DFT results

monoclinic Nb2VCN2 (C2) / PET-MAD-S 1.6 (machine-learned potential) / modulus of rigidity (Hill average): 197.7 GPa / Young's modulus E in the Hill approximation: 478.1 GPa / Poisson's ratio (Voigt–Reuss–Hill average): 0.209 / longitudinal wave speed cL in a polycrystal: 8.543 km/s / polycrystalline transverse sound velocity: 5.181 km/s / Debye temperature ΘD from the average sound velocity: 780.9 K
bcc Fe (Im-3m) / LAK (remark: doubtful) / modulus of rigidity (Hill average): 66.70 GPa / Young's modulus E in the Hill approximation: 174.7 GPa / elastic constant C11: 197.6 GPa / elastic constant C12: 130.8 GPa / elastic constant C44: 105.7 GPa / Poisson's ratio (Voigt–Reuss–Hill average): 0.310; vs expt.: shear modulus 82 GPa (α bcc), Young's modulus 211.4 GPa (293 K, soft), C11 237 GPa (α, single crystal), C12 141 GPa (α, single crystal), C44 116 GPa (α (ferrite), single crystal), Poisson's ratio 0.3 (bcc)
tetragonal CuRh4Fe5 (P4/m) / MACE-MPA-0 (machine-learned potential) / modulus of rigidity (Hill average): 47.43 GPa / Young's modulus E in the Hill approximation: 131.1 GPa / elastic constant C11: 266.1 GPa / elastic constant C12: 115.9 GPa / elastic constant C13: 176.2 GPa / elastic constant C33: 200.2 GPa
tetragonal Nb2TaTiN4 (P4/mmm) / PET-OMat-S (machine-learned potential) / modulus of rigidity (Hill average): 97.46 GPa / Young's modulus E in the Hill approximation: 263.1 GPa / elastic constant C11: 422.2 GPa / elastic constant C12: 303.3 GPa / elastic constant C13: 146.8 GPa / elastic constant C33: 587.2 GPa
trigonal NaCs2I3 (P-3m1) / PET-MAD-S 1.6 (machine-learned potential) / modulus of rigidity (Hill average): 4.82 GPa / Young's modulus E in the Hill approximation: 12.64 GPa / elastic constant C11: 14.24 GPa / elastic constant C12: 7.58 GPa / elastic constant C13: 9.79 GPa / elastic constant C33: 21.56 GPa
rhombohedral Cd4Mg3O7 (R3m) / MACE-MPA-0 (machine-learned potential) / modulus of rigidity (Hill average): 24.45 GPa / Young's modulus E in the Hill approximation: 67.31 GPa / elastic constant C11: 127.8 GPa / elastic constant C12: 61.92 GPa / elastic constant C13: 66.49 GPa / elastic constant C33: 184.9 GPa
tetragonal ordered AlP0.4As0.4Sb0.2 (I-4m2) / PET-OMAD-S+D3(BJ) (machine-learned potential) / modulus of rigidity (Hill average): 35.06 GPa / Young's modulus E in the Hill approximation: 90.84 GPa / elastic constant C11: 122.7 GPa / elastic constant C12: 39.88 GPa / elastic constant C13: 58.70 GPa / elastic constant C33: 106.7 GPa
rhombohedral WHf4C5 (R-3m) / MACE-MPA-0 (machine-learned potential) / modulus of rigidity (Hill average): 203.1 GPa / Young's modulus E in the Hill approximation: 500.6 GPa / elastic constant C11: 563.9 GPa / elastic constant C12: 169.7 GPa / elastic constant C13: 193.3 GPa / elastic constant C33: 569.0 GPa
cubic RuTiTe (F-43m) / MACE-MPA-0 (machine-learned potential) / modulus of rigidity (Hill average): 50.42 GPa / Young's modulus E in the Hill approximation: 137.9 GPa / elastic constant C11: 237.1 GPa / elastic constant C12: 141.1 GPa / elastic constant C44: 52.12 GPa / Poisson's ratio (Voigt–Reuss–Hill average): 0.367
ZrCu2Al (Fm-3m), on the lattice of ZrCu2Cd / MACE-MPA-0 (machine-learned potential) / modulus of rigidity (Hill average): 50.60 GPa / Young's modulus E in the Hill approximation: 128.1 GPa / elastic constant C11: 141.2 GPa / elastic constant C12: 65.86 GPa / elastic constant C44: 61.68 GPa / Poisson's ratio (Voigt–Reuss–Hill average): 0.265
monoclinic NiPdTi2Si4 (Pm) / PET-OMat-S (machine-learned potential) / modulus of rigidity (Hill average): 46.41 GPa / Young's modulus E in the Hill approximation: 125.6 GPa / Poisson's ratio (Voigt–Reuss–Hill average): 0.353 / longitudinal wave speed cL in a polycrystal: 6.145 km/s / polycrystalline transverse sound velocity: 2.925 km/s / Debye temperature ΘD from the average sound velocity: 403.8 K
orthorhombic InCuSSe (Pmm2) / PBEsol / modulus of rigidity (Hill average): 23.92 GPa / Young's modulus E in the Hill approximation: 64.42 GPa / Poisson's ratio (Voigt–Reuss–Hill average): 0.347 / longitudinal wave speed cL in a polycrystal: 4.360 km/s / polycrystalline transverse sound velocity: 2.112 km/s / Debye temperature ΘD from the average sound velocity: 250.7 K
Fe3Pd5 (Pm) / MACE-MPA-0 (machine-learned potential) / modulus of rigidity (Hill average): 54.87 GPa / Young's modulus E in the Hill approximation: 146.9 GPa / Poisson's ratio (Voigt–Reuss–Hill average): 0.339 / longitudinal wave speed cL in a polycrystal: 4.737 km/s / polycrystalline transverse sound velocity: 2.337 km/s / Debye temperature ΘD from the average sound velocity: 320.7 K
trigonal AlIn2P2As (P3m1) / GFN1-xTB (tight binding) / modulus of rigidity (Hill average): 21.70 GPa / Young's modulus E in the Hill approximation: 58.39 GPa / elastic constant C11: 93.47 GPa / elastic constant C12: 51.35 GPa / elastic constant C13: 42.39 GPa / elastic constant C33: 107.5 GPa
monoclinic Mo2NbW (P2/m) / PET-OMAD-S (machine-learned potential) / modulus of rigidity (Hill average): 86.91 GPa / Young's modulus E in the Hill approximation: 232.9 GPa / Poisson's ratio (Voigt–Reuss–Hill average): 0.340 / longitudinal wave speed cL in a polycrystal: 5.410 km/s / polycrystalline transverse sound velocity: 2.666 km/s / Debye temperature ΘD from the average sound velocity: 354.3 K
monoclinic Al2Ga2N3P (Cm) / MACE-MPA-0 (machine-learned potential) / modulus of rigidity (Hill average): 63.69 GPa / Young's modulus E in the Hill approximation: 162.5 GPa
Sn2CGe (Cm) / PET-MAD-S 1.6 (machine-learned potential) / modulus of rigidity (Hill average): 42.86 GPa / Young's modulus E in the Hill approximation: 109.0 GPa / Poisson's ratio (Voigt–Reuss–Hill average): 0.272 / Vickers hardness predicted by an empirical model: 6.472 GPa / longitudinal wave speed cL in a polycrystal: 4.700 km/s / polycrystalline transverse sound velocity: 2.631 km/s
beta′-AgMg / PET-OMat-S (machine-learned potential) / modulus of rigidity (Hill average): 28.21 GPa / Young's modulus E in the Hill approximation: 73.51 GPa / elastic constant C11: 79.43 GPa / elastic constant C12: 53.62 GPa / elastic constant C44: 47.27 GPa / Poisson's ratio (Voigt–Reuss–Hill average): 0.303; vs expt.: C11 83.8 GPa (single crystal, 300 K, ultrasonic pulse-echo), C12 57.65 GPa (beta', single crystal, 200 K), C44 48 GPa (B2, single crystal, 298 K)
orthorhombic PtCuSr (Imma) / SevenNet-0 (machine-learned potential) / modulus of rigidity (Hill average): 29.93 GPa / Young's modulus E in the Hill approximation: 81.22 GPa
layered hexagonal AlN (P63/mmc), P63/mmc before relaxation / r2SCAN / modulus of rigidity (Hill average): 133.1 GPa / Young's modulus E in the Hill approximation: 333.1 GPa / energy relative to zinc blende: 95.59 meV per atom / Poisson's ratio (Voigt–Reuss–Hill average): 0.252 / longitudinal wave speed cL in a polycrystal: 10.73 km/s; vs expt.: AlN (P63mc): shear modulus 128 GPa (isotropic average), Poisson's ratio 0.24 (ceramic, 298 K, hot-pressed), longitudinal speed of sound 11 km/s; AlN (phase not stated): Young's modulus 320 GPa (ceramic, density 3.0 g/cm3)
Li8TiGeO8 (Amm2) / SevenNet-0 (machine-learned potential) / modulus of rigidity (Hill average): 40.87 GPa / Young's modulus E in the Hill approximation: 104.3 GPa / Poisson's ratio (Voigt–Reuss–Hill average): 0.276 / longitudinal wave speed cL in a polycrystal: 6.912 km/s / polycrystalline transverse sound velocity: 3.844 km/s / Debye temperature ΘD from the average sound velocity: 588.9 K
monoclinic ordered InP0.25As0.5Sb0.25 (Cm) / PET-OMat-S (machine-learned potential) / modulus of rigidity (Hill average): 24.13 GPa / Young's modulus E in the Hill approximation: 61.63 GPa
wurtzite CdTe / PBE+SOC / modulus of rigidity (Hill average): 12.82 GPa / Young's modulus E in the Hill approximation: 34.24 GPa / elastic constant C11: 52.72 GPa / elastic constant C12: 28.02 GPa / elastic constant C13: 22.17 GPa / elastic constant C33: 61.16 GPa; vs expt.: CdTe (F-43m): shear modulus 14.2 GPa, Young's modulus 38.4 GPa
WC-type NbN (P-6m2) / PET-OMAD-S (machine-learned potential) / modulus of rigidity (Hill average): 187.1 GPa / Young's modulus E in the Hill approximation: 463.4 GPa / elastic constant C11: 512.3 GPa / elastic constant C12: 173.7 GPa / elastic constant C13: 155.7 GPa / elastic constant C33: 679.1 GPa; vs expt.: NbN (hexagonal epsilon-NbN, P63/mmc): shear modulus 200.5 GPa (ceramic, 300 K, ultrasonic interferometry); NbN (ε, hexagonal, P63/mmc): Young's modulus 480 GPa